## fcc tin
DFT-PBE results
volume: 28.1 Å³/atom
observed: Sn (I41/amd): volume = 27.06 Å³/atom (298 K, diffraction)

## Si3GeO8 in C2
rigid-ion Morse (force field) results
volume: 14.5 Å³/atom